Calculated properties

## In₃GaNSb₃ [R3m, no. 160]
PBEsol results
softest optical mode frequency at q = 0 (negative if unstable): 25.09 cm-1

## orthorhombic tin monosulfide [Pnma, no. 62]
PBEsol results
remark: doubtful: it relaxed to a cell whose proportions differ from the given one's by over 8%
softest optical mode frequency at q = 0 (negative if unstable): 37.39 cm-1
direction-averaged lattice contribution to the thermal conductivity at room temperature: 2.008 W m-1 K-1
mean phonon thermal conductivity κ_ph at room temperature, excluding phonon-isotope scattering: 2.040 W m-1 K-1
lab value: thermal conductivity 2.42 W/(m K) (single crystal, 300 K, light flash and DSC)

## CsHO [Cmc2₁, no. 36], on the lattice of RbHO
r²SCAN results
softest optical mode frequency at q = 0 (negative if unstable): 77.07 cm-1
mean clamped-ion dielectric constant: 3.092
n_avg (long-wavelength limit, mean over directions): 1.758

## RbBaSrO6Br [R3m]
r²SCAN results
softest optical mode frequency at q = 0 (negative if unstable): 98.36 cm-1
mean clamped-ion dielectric constant: 3.242
n_avg (long-wavelength limit, mean over directions): 1.801

## molybdenum(III) oxide [R-3c, no. 167], +1% uniaxial strain along [11-20]
r²SCAN results
softest optical mode frequency at q = 0 (negative if unstable): 236.2 cm-1

## Tl2H2I3Br [Fmm2]
PBEsol results
softest optical mode frequency at q = 0 (negative if unstable): 19.68 cm-1
mean clamped-ion dielectric constant: 5.686
n_avg (long-wavelength limit, mean over directions): 2.385

## LiSrCuF6 [P312], +2.25% uniaxial strain along [1-100]
SevenNet-0 (machine-learned potential) results
softest optical mode frequency at q = 0 (negative if unstable): 82.24 cm-1

## BeMgSi2As4 [I-42m]
BEEF-vdW results
softest optical mode frequency at q = 0 (negative if unstable): 91.96 cm-1

## BiTaO4 [I41/a]
PBEsol results
softest optical mode frequency at q = 0 (negative if unstable): 50.45 cm-1
mean clamped-ion dielectric constant: 6.051
n_avg (long-wavelength limit, mean over directions): 2.460
Δn (n_e − n_o): -0.105

## B2PAs [I-42d], -4.5% uniaxial strain along [110]
r²SCAN results
softest optical mode frequency at q = 0 (negative if unstable): 223.5 cm-1

## ordered Ga₀.₂Al₀.₈P₀.₈Sb₀.₂ [R3m, no. 160]
PBEsol results
softest optical mode frequency at q = 0 (negative if unstable): 43.93 cm-1

## SnGe₅S₂Te₄ [Cm, no. 8], +1% uniaxial strain along [100]
PET-MAD-S 1.6 (machine-learned potential) results
softest optical mode frequency at q = 0 (negative if unstable): 41.11 cm-1

## LaAgZnGa₂ [I-4m2, no. 119]
MACE-MPA-0 (machine-learned potential) results
softest optical mode frequency at q = 0 (negative if unstable): 39.84 cm-1

## Ga₂CO [R-3m, no. 166]
HSE06 results
softest optical mode frequency at q = 0 (negative if unstable): 65.14 cm-1

## AuAsSe [Cm]
rVV10 results
softest optical mode frequency at q = 0 (negative if unstable): 60.02 cm-1

## NbTe₂Cl₂ [C2/m, no. 12]
rVV10 results
softest optical mode frequency at q = 0 (negative if unstable): 64.01 cm-1

## Pb₂HgSeS₂ [C2/c, no. 15]
PBEsol results
softest optical mode frequency at q = 0 (negative if unstable): -27.32 cm-1

## Cu3Au-type ZrPt₃, -1.5% biaxial strain in the (001) plane
MACE-MPA-0 (machine-learned potential) results
softest optical mode frequency at q = 0 (negative if unstable): 108.6 cm-1

## IrPdCuGa [F-43m, no. 216]
HSE12s results
softest optical mode frequency at q = 0 (negative if unstable): 154.7 cm-1

## InGa₂BP₄ [R3m, no. 160], -0.5% biaxial strain in the (0001) plane
r²SCAN results
softest optical mode frequency at q = 0 (negative if unstable): 53.50 cm-1

## In3YSb2Te6 [Cm]
MACE-MPA-0 (machine-learned potential) results
softest optical mode frequency at q = 0 (negative if unstable): 36.40 cm-1

## CdPt₅As [P4/mmm, no. 123]
HSE06 results
softest optical mode frequency at q = 0 (negative if unstable): 68.43 cm-1

## ordered InP₀.₂As₀.₆Sb₀.₂ [R3m, no. 160]
r²SCAN results
softest optical mode frequency at q = 0 (negative if unstable): 29.01 cm-1

## Ca₂CdBi₂ [Cmc2₁, no. 36]
PET-OMat-S (machine-learned potential) results
softest optical mode frequency at q = 0 (negative if unstable): 38.66 cm-1